Computed values

Task: estimate the PBEsol result for rhombohedral gallium aluminum selenide GaAlSe3 (R32) (on the lattice of GaAlS3).
Answer: calculated band gap 0.57 eV

Task: estimate the r2SCAN result for trigonal cadmium zinc selenide CdZn2Se3 (P3m1).
Answer: calculated band gap 1.33 eV

Q: What does HSE06 give for ScGaAl2N4 (Cmmm)?
A: The calculated band gap is 3.48 eV.

Q: What does MS2 give for rhombohedral sodium zinc arsenide Na4ZnAs2 (R-3m) (-0.8% biaxial strain in the (0001) plane)?
A: The calculated band gap is 0.91 eV.

Task: estimate the HSE06 result for tetragonal hafnium germanide Hf2Ge (I4/mcm) (+1% uniaxial strain along [110], other dimensions held).
Answer: calculated band gap 0.00 eV
When unstrained Hf2Ge (I4/mcm) is measured, the band gap is 0 eV (metallic, no gap).

Q: What does HISS+SOC give for monoclinic As4Se5 (P2_1/m)?
A: The calculated band gap is 1.87 eV.

Q: What does OFR2 give for tetragonal Ti2N2O (I4/mmm)?
A: The calculated band gap is 0.77 eV.

Task: estimate the HSE06 result for trigonal La2AgIn3 intermetallic (P3m1).
Answer: calculated band gap 0.00 eV